PBEsol run on Pb4SnSe5 [I4/mmm] finished: atomic volume = 28.0 Å3/atom
optB88-vdW run on KTe [P-62m] finished: atomic volume = 43.0 Å3/atom; vs experiment: volume = 43.66 Å³/atom (diffraction)
PET-OMAD-S (machine-learned potential) run on Cu2BiSb [P-6m2] finished: atomic volume = 19.8 Å3/atom
PET-OMAD-S (machine-learned potential) run on NbTaV2Si4 [Pmmm], at a pressure of 8 GPa finished: atomic volume = 13.5 Å3/atom